formula, symmetry, case, theory, remark, result, observed
Ni2In3, P-3m1, (11-20)-plane biaxial strain: +1%, DFT (LDA), -, "density of states within about 0.2 eV of the Fermi level 0.321 states/eV per atom; mean in-plane stress, positive in tension 1.992 GPa", -
Hf2TiS6, -, "sheet, -0.5% biaxial strain in its plane", DFT-PBEsol, -, "energy relative to the unstrained cell 0.738 meV/atom; mean in-plane stress, positive in tension -0.508 N/m", -
LuScSi2O7, C2, (100)-plane biaxial strain: +2.4%, DFT (r2SCAN), -, computed smallest direct gap 5.169 eV, -
TaSn2Te6, P-3m1, -, DFT (LDA), -, volume 28.2 Å³/atom, -
YbTiWO6, P4mm, -, DFT-PBEsol, -, volume 12.5 Å³/atom, -
Cd3SeTe2, P3m1, -, DFT-PBEsol, -, computed smallest direct gap 0.259 eV, -
WS2, -, "sheet, +3% biaxial strain in its plane", DFT-PBE, -, electron affinity 4.26 eV, -
Co2PdNi4, R-3m, (0001)-plane biaxial strain: -1.2%, EAM (force field), -, volume 11.5 Å³/atom, -
IrCoPt2O6, Cmmm, -, DFT (r2SCAN), -, largest spin moment on one atom 2.710 μB, -
C15 CaAl2, -, -, DFT-PBE, -, energy of formation -0.33 eV/atom, formation enthalpy = -100 kJ/mol
HfSnSi2O8, Immm, -, PBEsol+U, -, volume 10.0 Å³/atom, -
FeAsO4, Cmcm, -, DFT (r2SCAN), -, net moment 0.83 μB/atom, -
HgMnS2, Cm, (001)-plane biaxial strain: -2.4%, DFT-PBE, -, volume 23.2 Å³/atom, -
CoB, Pnma, (001)-plane biaxial strain: -0.75%, DFT-PBEsol, -, volume 7.5 Å³/atom, unstrained CoB (Pnma): volume = 7.86 Å³/atom (diffraction)
SrSnTi2O6, P4/mmm, under 2 GPa pressure, DFT-PBEsol, -, change in volume -1.022 %, -
ZnIn2SnO6, R-3, -, DFT-PBE, -, mean electron mass 0.17 m_e, -
Fe, Fm-3m, -, DFT (r2SCAN), doubtful, volume 9.9 Å³/atom, volume = 11.58 Å³/atom (diffraction)
LiNbO3, Cmcm, -, PET-OMAD-S (machine-learned potential), -, bulk modulus 73 GPa, LiNbO3 (R3c): bulk modulus = 112 GPa
In3AlO6, Cm, -, DFT-PBE, -, mean electron mass 0.18 m_e, -
Li2TaVN4, C2/m, -, DFT (LDA), -, volume 9.2 Å³/atom, -
Fe5CoPtNi, P4/mmm, -, MACE-MPA-0 (machine-learned potential), -, volume 12.4 Å³/atom, -
Zn2HfSiO6, R3, -, MACE-MPA-0 (machine-learned potential), -, lowest optical phonon at the zone centre (negative if imaginary) 97.76 cm⁻¹, -
Mo2SSe3, P-6m2, -, DFT (LDA), -, computed band gap 0.46 eV, -
SnWO5, Pm, -, PET-OMat-S (machine-learned potential), -, bulk modulus 115 GPa, -